Crystal	Symmetry	Case	Method	Remark	Result	lab value
LiYS2	R-3m	-	r2SCAN	-	volume 20.3 Å³/atom	-
Na2AsPS4	P1	-1% uniaxial strain parallel to [001]	r2SCAN0	-	computed band gap 3.15 eV	-
CuAg3	Pm-3m	-	PBEsol+SOC	-	density of states within about 0.2 eV of the Fermi level 0.264 states/eV per atom	-
Ga5As4Sb	R3m	on the lattice of In5As4Sb	r2SCAN	without LO-TO splitting	highest zone-center phonon 207 cm-1	-
LuCo2Ge2	I4/mmm	-3% uniaxial strain parallel to [001]	LDA	-	volume 14.4 Å³/atom	-
AlInGa2S4Se2	P1	-	HSE06	-	volume 24.4 Å³/atom	-
InGa4PAs4	R3m	at 3 GPa	PET-OMat-S+D3(BJ) (machine-learned potential)	without LO-TO splitting	highest zone-center phonon 371 cm-1	-
In2Ga4Te3SSe2	Cm	-	r2SCAN+D3(BJ)	-	density 5.123 g/cm³; mean distance to the nearest neighbour 2.528 Å; lattice constant a 17.54 Å; lattice constant b 3.977 Å; lattice constant c 10.53 Å; β of the conventional cell 107.3 °	-
Cu2InGaTe2Se2	Fmm2	-	r2SCAN	-	lowest optical phonon at the zone centre (negative if imaginary) 52.54 cm⁻¹	-
Ra2YMoO6	Fm-3m	+1.5% biaxial strain in the (001) plane, other dimensions held	r2SCAN	-	mean distance to the nearest neighbour 2.223 Å; shortest distance from Ra to its first shell of neighbours 3.023 Å; longest distance from Ra to its first shell of neighbours 3.045 Å	-
Zr3PdAu5Al3	Imm2	-	HSE03	-	computed band gap 0.00 eV	-
Cs2SeN2	R-3m	-	BEEF-vdW	-	electron effective mass 1.50 m_e	-
Na3HgF6	R3	-	BLYP	doubtful: the average over energy may be far from the value at the Fermi level itself, and can even change the other way	density of states within about 0.2 eV of the Fermi level 1.040 states/eV per atom	-
rutile SnO2	P42/mnm	-4.5% uniaxial strain along [110]	r2SCAN	-	lattice constant a 4.646 Å; lattice constant c 3.273 Å; density 7.089 g/cm³; mean distance to the nearest neighbour 2.015 Å; shortest distance from Sn to its first shell of neighbours 1.981 Å; longest distance from Sn to its first shell of neighbours 2.091 Å	unstrained SnO2 (P42/mnm): density 6.99 g/cm³; unstrained SnO2 (tetragonal, P42/mnm): a = 4.761, c = 3.201 Å (polycrystal, minority phase in sintered SnTe pellet, powder XRD Rietveld)
ZrGe2O6	P-31m	-	HSE06	-	computed band gap 5.34 eV	-
BaSrFe2S6	Fm-3m	-	PBEsol	-	formation energy -0.94 eV/atom	-
ScAg3As2O8	C2/m	under an applied pressure of 4 GPa	HSE06	-	computed smallest direct gap 2.925 eV	-
PtAg	P-3m1	-	optPBE-vdW	-	formation energy 0.00 eV/atom	-
MnP-type WP	Pnma	-1% uniaxial strain parallel to [100]	r2SCAN	-	lattice constant a 5.680 Å; lattice constant b 3.272 Å; lattice constant c 6.230 Å; density 12.32 g/cm³; mean distance to the nearest neighbour 2.455 Å; shortest distance from P to its first shell of neighbours 2.455 Å	WP (Pnma): a = 5.732, b = 3.249, c = 6.225 Å (single crystal, 120 K, single-crystal XRD, on the paper's own axes); unstrained WP (MnP-type, Pnma): density 12.3 g/cm³
MgSnSe2	P3m1	-	SCAN	-	computed smallest direct gap 1.632 eV	-
LaCuSb	P63/mmc	-	MACE-MPA-0 (machine-learned potential)	-	formation energy -0.79 eV/atom	-
In2TaNbO8	P2	-	HSE06	-	hole mass (harmonic mean over directions) 1.872 m_e; shear modulus (Hill average) 73.96 GPa; Young's modulus (Hill average) 196.3 GPa; highest zone-centre vibration of the computed cell 828.6 cm⁻¹; energy of mixing from InTaO4 and InNbO4 in the P2/c structure -0.058 meV/atom; Poisson's ratio (Hill average) 0.327	-
TaAg2In	P2/m	-	r2SCAN	-	formation energy 0.26 eV/atom	-
VWIrNi	Pmmm	-	MS0	-	formation energy -0.32 eV/atom	-